BaGeP2 [I-42d] by r²SCAN+rVV10 -> average volume per atom 25.6 Å^3/atom
rock-salt holmium polonide by r²SCAN+rVV10 -> average volume per atom 30.4 Å^3/atom [lab value: volume = 29.79 Å³/atom (diffraction)]
Er3 Fe1 Ge3 [Cmcm] by r2SCAN -> average volume per atom 20.4 Å^3/atom
Cr1 In3 S6 [R3] by r2SCAN -> average volume per atom 20.9 Å^3/atom
C2 Hf4 Pd1 [Cmcm] by r2SCAN -> average volume per atom 15.8 Å^3/atom
Tl2BeGeTe4 [I-42m] by r²SCAN+rVV10 -> average volume per atom 29.5 Å^3/atom
Ir1 N2 Rh1 Sr2 [Pmmm] by r2SCAN -> average volume per atom 18.5 Å^3/atom
Ag2 Gd1 [I4/mmm] by r2SCAN -> average volume per atom 21.8 Å^3/atom [lab value: volume = 21.84 Å³/atom (diffraction)]
Mg4Ni3Rh [R-3m] by r2SCAN -> average volume per atom 13.9 Å^3/atom
Ni1 Se5 Zn4 [P1] by r2SCAN -> average volume per atom 22.3 Å^3/atom
Ce1 Cu1 Ge1 [P6$_{3}$/mmc] by r2SCAN -> average volume per atom 21.2 Å^3/atom [lab value: volume = 21.28 Å³/atom (diffraction)]
Ir1 O6 Pt1 Rb1 [P312] by r2SCAN -> average volume per atom 16.5 Å^3/atom